When TaI2Cl3 (Pmmn) is calculated with r2SCAN+D4, the net magnetic moment μ is 0.00 Bohr magnetons per atom.
We ran r2SCAN+rVV10 on Mn2CuSb2 (P-6m2) and found that its volumetric mass density is 7.25 g/cm³, its decomposition energy (negative if stable) is 144 meV per atom, its E_coh is 3.38 eV atom⁻¹ and its N(E_F) is 0.41 per eV per atom.
When CuHgSCl (Pbam) is calculated with HSE06 hybrid DFT, the computed electronic band gap is 1.89 eV. In the lab, CuHgSCl (orthorhombic) shows a band gap of 1.52 eV (298 K).
When Lu2CCl2 (P-3m1) is calculated with HSE06 hybrid DFT, the computed direct band gap is 1.93 eV, the volumetric mass density is 6.37 g/cm³ and the decomposition energy (negative if stable) is -60 meV per atom.
We ran r2SCAN meta-GGA on CsSrCl3 (Im-3) and found that its computed direct band gap is 5.94 eV.
When NaH2SO4(HSO4) (P1) is calculated with r2SCAN meta-GGA, the ion-clamped dielectric constant (r²SCAN) is 2.13.
We ran r2SCAN+rVV10 on Cs2AsCl5 (Cmcm) and found that its volumetric mass density is 3.16 g/cm³ and its E_coh is 3.07 eV atom⁻¹.
We ran r2SCAN+rVV10 on Ba2YbI6 (P-62m) and found that its net magnetic moment μ is 0.00 Bohr magnetons per atom.
When MgScGaO4 (R3m) is calculated with HSE06 hybrid DFT, the computed direct band gap is 5.03 eV.
We ran HSEsol on Cs2TeS3 (Cc) and found that its formation energy is -0.81 eV atom⁻¹.
We ran r2SCAN meta-GGA on NaLi3Te2 (Pmn21) and found that its formation energy is -1.15 eV atom⁻¹.
We ran r2SCAN+D4 on 1T-ZrSe2 (P-3m1) and found that its net magnetic moment μ is 0.00 Bohr magnetons per atom.
When Na2CO3 (P-62m) is calculated with HSE06 hybrid DFT, the computed direct band gap is 6.83 eV, the volumetric mass density is 2.64 g/cm³ and the decomposition energy (negative if stable) is 34 meV per atom. When Na2CO3 (C2/m) is measured, the density is 2.5 g/cm³ (powder, 298 K, approximate value).
We ran HSE06 hybrid DFT on ZnP2 (P41212) and found that its computed electronic band gap is 2.19 eV. Experimentally, it has a band gap of 2.18 eV (single crystal, 293 K).
When MgMnFe2As2 (P4mm) (double counting: fixed, kelvin: 600) is calculated with PBEsol+DMFT at 600 K with a fixed double counting, the minimum of the magnetic-ion character at the VBM and at the CBM (DMFT, 0 if gapless or if the gap is set by a wide band) is 0.0 %.
We ran r2SCAN meta-GGA on LiPF6 (R-3) and found that its ion-clamped dielectric constant (r²SCAN) is 1.88.